NbBiSbSe6 (P-1)
functional: r²SCAN+rVV10
mean atomic volume: 28.5 Å³/atom

chromium diboride (CrB2) (P6_3/mmc)
functional: DFT (r2SCAN)
mean atomic volume: 8.0 Å³/atom
lab value: CrB2 (P6/mmm): volume = 7.82 Å³/atom (diffraction)

AlMn4Ti4 (R-3)
functional: DFT (r2SCAN)
mean atomic volume: 14.7 Å³/atom

BiW26 (Im-3m), without spin polarization
functional: DFT (r2SCAN)
mean atomic volume: 16.2 Å³/atom

NbSnO3 (P-1), without spin polarization
functional: r²SCAN+rVV10
mean atomic volume: 14.5 Å³/atom

Mg3InN3 (P2/m)
functional: DFT (r2SCAN)
mean atomic volume: 13.4 Å³/atom

Na5ScHf2S8 (C2/m)
functional: hybrid DFT (HSE06)
mean atomic volume: 20.5 Å³/atom

MoAl2Se4 (R-3)
functional: r²SCAN+rVV10
mean atomic volume: 25.6 Å³/atom

potassium bromate (KBrO3) (R3m)
functional: DFT (r2SCAN)
mean atomic volume: 16.9 Å³/atom
lab value: volume = 16.95 Å³/atom (diffraction)

dolerophanite (copper oxysulfate)
functional: r²SCAN+U
mean atomic volume: 11.9 Å³/atom
lab value: volume = 11.94 Å³/atom (diffraction)

RuInO4 (P2_1/c)
functional: DFT (r2SCAN)
mean atomic volume: 11.5 Å³/atom

In2SrBaSe5 (P2_1/c)
functional: DFT (r2SCAN)
mean atomic volume: 31.0 Å³/atom